First-principles data

When cubic Ba2LuSbO6 [#225] is calculated with DFT (r2SCAN), the lowest zone-centre optic mode frequency (negative when imaginary) is 71.25 cm-1, the direction-averaged optical dielectric constant is 4.025, the mean long-wavelength refractive index is 2.006 and the optical anisotropy Δn (ne − no) is 0.000. We ran DFT (r2SCAN) on monoclinic YScGe2 [#6] and found that its ρ_calc is 5.522 g/cm³, its average nearest-neighbor distance ⟨dNN⟩ is 2.758 angstrom, its average nearest-neighbor distance around Sc (CN = 7) is 2.954 angstrom and its average nearest-neighbor distance around Y (CN = 7) is 2.961 angstrom. We ran vdW-DF2 on monoclinic Cd2Sn3O8 [#12] (under 6 GPa) and found that its V/N is 14.4 Å³/atom. We ran DFT (r2SCAN) on MgCu2SiO3Se [Cm] and found that its V/N is 14.4 Å³/atom. We ran DFT (r2SCAN) on monoclinic InB3N4 [#8] and found that its electron effective mass m* is 0.39 m_0. We ran B3PW91 on rhombohedral Na4BaP2 [#166] and found that its calculated energy band gap is 1.88 eV. When hexagonal EuZnSi [#194] is calculated with PBEsol+SOC, the net magnetization is 2.31 μB/atom. When rhombohedral SnBi2Se2Te2 [#160] (under biaxial strain of -0.8% in the (0001) plane) is calculated with r2SCAN+rVV10, the ΔE vs. the undeformed cell is 0.919 meV per atom and the average in-plane stress (σxx + σyy)/2 (tensile > 0) is -0.592 GPa. We ran DFT (PBEsol) on FrBe2BO3F2 [R32] (+1% biaxial strain in the (0001) plane) and found that its static dielectric constant is 5.6. When La2Al3Ga [Pmm2] (on the lattice of La2Al3Si) is calculated with DFT (r2SCAN), the Drude plasma energy ħω_p averaged over directions is 3.710 eV and the ⟨ρλ⟩ (orientational average) is 18.41 10⁻¹⁶ Ω m². We ran DFT (PBEsol) on tetragonal VNb2CN2 [#139] and found that its bulk elastic modulus is 259 GPa. We ran DFT (PBEsol) on Sc4InAl [P-6m2] and found that its lowest zone-centre optic mode frequency (negative when imaginary) is 76.90 cm-1, its basal-plane resistivity due to electron-phonon scattering at 300 K is 112.5 μΩ cm, its c-axis electron-phonon resistivity at 300 K is 46.63 μΩ cm, its electron-phonon mass enhancement parameter λ is 0.472 and its electron mean free path at 300 K is 2.006 nm. Experimentally, Mo2C (phase not stated) has a formation enthalpy of -10.9 kcal/mol, or -0.158 eV/atom (298 K). When trigonal molybdenum hemicarbide (Mo2C) [#164] is calculated with MACE-MPA-0 (machine-learned potential), the formation enthalpy is -0.09 eV/atom. We ran rSCAN on orthorhombic ZrRhNiCu [#47] (uniaxial [001] strain of +1.5%) and found that its average DOS within approximately ±0.2 eV of the Fermi level is 0.257 states/eV per atom and its average vF is 3.335 10⁵ m/s. We ran DFT (PBEsol) on monoclinic Nb8NiRu3 [#12] (remark: doubtful: it relaxed to a cell whose proportions differ from the given one's by over 8%) and found that its polycrystalline longitudinal sound velocity is 5.400 km s⁻¹, its transverse elastic wave velocity in the polycrystal is 2.095 km s⁻¹ and its Debye temperature derived from elastic moduli is 280.4 K. We ran LDA (VWN) on orthorhombic BiCuO4 [#65] and found that its average DOS within approximately ±0.2 eV of the Fermi level is 0.401 states/eV per atom. When RbAuO2 (Cmcm) is measured, the density is 6.2 g/cm³ (KCuO2 type, X-ray diffraction) and a = 4.56, b = 12.3, c = 5.96 Å (on the paper's own axes). When orthorhombic RbAuO2 [#63] is calculated with hybrid DFT (HSE06), the ρ_calc is 5.898 g/cm³, the average nearest-neighbor distance ⟨dNN⟩ is 2.201 angstrom, the lattice parameter along the a axis is 4.805 angstrom, the unit-cell parameter b is 12.29 angstrom, the cell length c is 5.997 angstrom and the average nearest-neighbor distance around Au (CN = 4) is 1.994 angstrom. We ran EAM (force field) on tetragonal TiTa2W5 [#139] and found that its C44 is 130.5 GPa, its Poisson's ratio (Voigt–Reuss–Hill average) is 0.297, its polycrystalline longitudinal sound velocity is 4.859 km s⁻¹, its transverse elastic wave velocity in the polycrystal is 2.610 km s⁻¹ and its Debye temperature derived from elastic moduli is 341.0 K. In the lab, BaF2 (Fm-3m) shows a band gap of 10.5 eV. We ran SCAN0 on cubic BaF2 [Fm-3m] (started as fluorite) and found that its calculated energy band gap is 9.76 eV. We ran hybrid DFT (HSE06) on AuInS2 [R-3m] and found that its calculated direct band gap is 2.079 eV. We ran DFT (PBEsol) on orthorhombic Hf4C3O [#65] and found that its ρ(300 K) is 14.0 μΩ cm. We ran PET-OMat-S+D3(BJ) (machine-learned potential) on tetragonal Ga2CS [#122] and found that its shear modulus (VRH average) is 67.69 GPa, its modulus of elasticity (Hill average) is 167.5 GPa, its C11 is 169.6 GPa, its C12 is 71.71 GPa, its C13 is 75.81 GPa and its C33 is 170.9 GPa. When cubic Al3Si [#221] (cell parameters taken from Al3Ge) is calculated with DFT (PBEsol), the Drude plasma energy ħω_p averaged over directions is 11.74 eV and the ⟨ρλ⟩ (orientational average) is 5.228 10⁻¹⁶ Ω m². We ran r2SCAN+rVV10 on tetragonal H4NI [#129] and found that its V/N is 13.2 Å³/atom. We ran DFT (LDA) on rhombohedral ScGeSbTe4 [#160] (under biaxial strain of -1.5% in the (0001) plane) and found that its V/N is 28.1 Å³/atom. Experiment gives unstrained Mg2SiO4 (forsterite, Pnma) a band gap of 8.7 eV (300 K, normal-incidence specular reflectance). When Mg2SiO4 [Fd-3m] (+2% biaxial strain in the (110) plane) is calculated with CAM-B3LYP, the calculated energy band gap is 9.94 eV. When In4PAsSb2 [I-4] is calculated with DFT (r2SCAN), the lowest zone-centre optic mode frequency (negative when imaginary) is 48.31 cm-1, the direction-averaged lattice contribution to the thermal conductivity at 300 K is 12.88 W/m-K, the phonon thermal conductivity perpendicular to the c-axis at 300 K is 12.95 W/m-K, the lattice contribution to the c-axis thermal conductivity at 300 K is 12.74 W/m-K and the lattice thermal conductivity (κxx + κyy + κzz)/3 at 300 K with one isotope per element is 12.91 W/m-K. When BaCaCu4In2 [Pmm2] is calculated with SevenNet-l3i5 (machine-learned potential), the V/N is 21.9 Å³/atom. We ran DFT (r2SCAN) on orthorhombic CaLaNi2Si4 [#38] and found that its average DOS within approximately ±0.2 eV of the Fermi level is 0.396 states/eV per atom. When ScMoB2 [Amm2] is calculated with N12, the V/N is 11.2 Å³/atom. We ran vdW-DF3-opt1 on CaNi3Al2 [P6/mmm] and found that its V/N is 14.7 Å³/atom. When Na3F2Cl [P-3m1] is calculated with WC, the bulk elastic modulus is 33 GPa.